{"formula": "Pb3SnO", "sg": "Pm-3m, cubic", "xc": "r2SCAN", "remark": "without LO-TO splitting", "top zone-centre optical mode [cm-1]": 70}
{"formula": "In8P4As3Sb", "sg": "P3m1, trigonal", "xc": "GFN1-xTB (tight binding)", "remark": "without LO-TO splitting", "top zone-centre optical mode [cm-1]": 349}
{"formula": "HgTe (mercury telluride)", "sg": "P3221, trigonal", "case": "under +2.4% shear between [11-20] and [0001]", "experiment": "HgTe (zinc blende, F-43m): highest zone-centre phonon 116 cm⁻¹ (film, 1.5 K, resonant Raman scattering)", "xc": "PBEsol", "remark": "without LO-TO splitting", "top zone-centre optical mode [cm-1]": 166}
{"formula": "Ti5Al2", "sg": "C2/m", "case": "at 12 GPa", "xc": "PET-OMAD-S (machine-learned potential)", "remark": "without LO-TO splitting", "top zone-centre optical mode [cm-1]": 372}
{"formula": "InAlO3", "sg": "R3c, rhombohedral", "xc": "PBEsol", "remark": "without LO-TO splitting", "top zone-centre optical mode [cm-1]": 676}
{"formula": "TiO2", "sg": "C2/m", "experiment": "TiO2 (rutile, P42/mnm): highest zone-centre phonon 826 cm⁻¹ (Raman-active B2g mode)", "xc": "r2SCAN", "remark": "without LO-TO splitting", "top zone-centre optical mode [cm-1]": 805}
{"formula": "RbZnInBr6", "sg": "P312, trigonal", "xc": "PBEsol", "remark": "without LO-TO splitting", "top zone-centre optical mode [cm-1]": 194}
{"formula": "Cd4Zn3S6Se", "sg": "R3m", "case": "-1% biaxial strain in the (0001) plane", "xc": "HSE06", "remark": "without LO-TO splitting", "top zone-centre optical mode [cm-1]": 335}
{"formula": "PtAgCu2", "sg": "P2/m, monoclinic", "xc": "PET-OMat-S (machine-learned potential)", "remark": "without LO-TO splitting", "top zone-centre optical mode [cm-1]": 228}
{"formula": "Zn6HfO8", "sg": "Fm-3m, cubic", "xc": "HSE06", "remark": "without LO-TO splitting", "top zone-centre optical mode [cm-1]": 665}
{"formula": "Zn5S3Te2", "sg": "I-4m2, tetragonal", "xc": "PET-MAD-S 1.6 (machine-learned potential)", "remark": "without LO-TO splitting", "top zone-centre optical mode [cm-1]": 302}
{"formula": "Ba4SbTe2I", "sg": "I4/mmm, tetragonal", "xc": "SevenNet-l3i5 (machine-learned potential)", "remark": "without LO-TO splitting", "top zone-centre optical mode [cm-1]": 100}